DFT results

According to DFT-PBEsol, Cs3Bi7Se12 in Cm, No. 8 ([100] axis strained uniaxially by +1%) has a hole mass (harmonic mean over directions) of 0.318 m_e, an energy relative to the unstrained cell of 0.332 meV/atom and a uniaxial stress, positive in tension of 0.338 GPa.
According to MACE-MPA-0+D3(BJ) (machine-learned potential), tetragonal HfO2 has a volume of 11.0 Å³ per atom. Experiment gives HfO2 (P21/c) a volume of 11.53 Å³/atom (diffraction).
According to r2SCAN0, AlB3N2P2 in Pmm2 has a calculated band gap of 1.83 eV.
At the PET-MAD-S 1.6 (machine-learned potential) level, Sc4InN5 in R-3m, No. 166 shows an elastic constant C44 of 126.3 GPa.
At the DFT-PBE level, hexagonal WSi2 in P6222, No. 180 shows a lowest optical phonon at the zone centre (negative if imaginary) of 151.3 cm⁻¹.
According to PBE0@PBE, a sheet of Mo3S4Te2 (+1.6% uniaxial strain along the shortest lattice vector, other dimensions fixed) (remark: doubtful) has an electron affinity of 2.75 eV.
At the DFT-PBE level, KAg3Se2 in C2/m, No. 12 (+1.6% (010) biaxial strain) (remark: doubtful) shows a density of states within about 0.4 eV of the Fermi level of 0.052 states/eV per atom.
According to DFT-PBEsol, ScGa3N4 in Pm-3m, No. 221 has a volume of 10.0 Å³ per atom.
At the r2SCANh level, PbSnSSe in R3m, No. 160 (-1.6% (0001) biaxial strain) shows a calculated band gap of 0.00 eV.
According to r2SCAN+rVV10, W3MoO12 in P4 (-3% biaxial strain in the (001) plane) has a volume of 12.8 Å³ per atom.
At the GFN1-xTB (tight binding) level, rocksalt SiC shows an energy relative to the R3m structure of 825.2 meV/atom.
According to DFT-PBE, CdCuW2O8 in P2, No. 3 has a formation energy of -1.70 eV per atom.
According to rev-vdW-DF2, TiB2 in P6/mmm, No. 191 (at the lattice parameters of HfB2) has a density of states within about 0.2 eV of the Fermi level of 0.156 states/eV per atom and a mean Fermi velocity of 4.217 10⁵ m/s.
According to DFT-r2SCAN, Ba3MgNb2O9 in P-3m1, No. 164 ([0001] axis strained uniaxially by -3.6%) has a mean transverse strain of 0.808 %.
At the CHGNet 0.3.0+D3(BJ) (machine-learned potential) level, GaAlSb2 in R3m, No. 160 (under +1.12% shear between [1-100] and [11-20]) (remark: without LO-TO splitting) shows a highest zone-center phonon frequency of 272 cm⁻¹.
According to DFT (LDA), WMoO6 in P4mm, No. 99 (-2.4% biaxial strain in (001), no Poisson relaxation) (remark: doubtful: the gap is so narrow that the bands may be crossed or inverted) has a calculated smallest direct gap of 0.128 eV.
At the DFT-HSE06 level, K2TaSbO6 in Fm-3m, No. 225 shows a calculated band gap of 4.40 eV.
According to SevenNet-0 (machine-learned potential), Na2MnZnSb2 in P-4m2, No. 115 (+1% (001) biaxial strain) has a volume of 25.3 Å³ per atom.
According to PET-OMat-S (machine-learned potential), NbTaMo2 in Fm-3m has a shear modulus (Hill average) of 57.27 GPa, a Young's modulus (Hill average) of 157.9 GPa, an elastic constant C11 of 342.5 GPa, an elastic constant C12 of 154.3 GPa, an elastic constant C44 of 40.58 GPa and a Poisson's ratio (Hill average) of 0.379.
At the Stillinger-Weber (force field) level, Hg4S3Te in Cm, No. 8 shows a bulk modulus of 60 GPa.
At the DFT-PBEsol level, epsilon-FeSi in P213 (-4.5% uniaxial strain along [111], other dimensions held) shows a mean distance to the nearest neighbour of 2.232 Å, a shortest distance from Fe to its first shell of neighbours of 2.187 Å and a longest distance from Fe to its first shell of neighbours of 2.711 Å.
According to HSE06@PBE, MgO ([111] axis strained uniaxially by +1%) has a calculated band gap of 6.41 eV. As measured, unstrained MgO (Fm-3m) has a band gap of 7.83 eV.
At the DFT (LDA) level, K2CdSiSe4 in I-4, No. 82 (remark: doubtful) shows a hole mass (harmonic mean over directions) of 1.707 m_e.
At the HSE06@PBE level, GaAlAsSb in Pmm2 (-2% biaxial strain in the (001) plane) shows a calculated smallest direct gap of 0.850 eV.
At the EAM (force field) level, CoPtNi2 in R3m, No. 160 shows an elastic constant C44 of 57.23 GPa, a Poisson's ratio (Hill average) of 0.348, a longitudinal speed of sound in a polycrystal of 4.489 km/s, a transverse speed of sound in a polycrystal of 2.169 km/s and an elastic Debye temperature of 317.8 K.
According to DFT-PBE, BaMnSn2 in I4/mmm, No. 139 has a net magnetic moment of 0.00 μB per atom.
At the PET-OMat-S (machine-learned potential) level, RuBi2FeO6 in R3, No. 146 shows a bulk modulus of 104 GPa.
At the PET-MAD-S 1.6 (machine-learned potential) level, HfZrTi2N4 in Cm shows a bulk modulus of 227 GPa.
At the DFT-r2SCAN level, Sr3Hf2SnO9 in P-3m1, No. 164 (remark: doubtful) shows a hole mass (harmonic mean over directions) of 1.194 m_e.
At the DFT-PBE level, PbZnSSe in Pmm2, No. 25 shows a lattice constant a of 4.140 Å, a lattice constant b of 5.560 Å, a lattice constant c of 4.624 Å, a density of 5.985 g/cm³ and a mean distance to the nearest neighbour of 2.595 Å.
At the rev-vdW-DF2 level, GeF2 in P212121, No. 19 shows an energy relative to the Pnma structure of -12.85 meV/atom.
At the DFT-PBEsol level, perovskite KNiF3 in Pm-3m, No. 221 (-0.8% (001) biaxial strain) (remark: doubtful) shows a density of 4.202 g/cm³, a mean distance to the nearest neighbour of 2.129 Å, a shortest distance from K to its first shell of neighbours of 2.773 Å, a longest distance from K to its first shell of neighbours of 2.793 Å and a strain normal to the (001) plane of 0.620 %. When unstrained KNiF3 (cubic perovskite, Pm-3m) is measured, the density is 3.986 g/cm³ (298 K, X-ray density).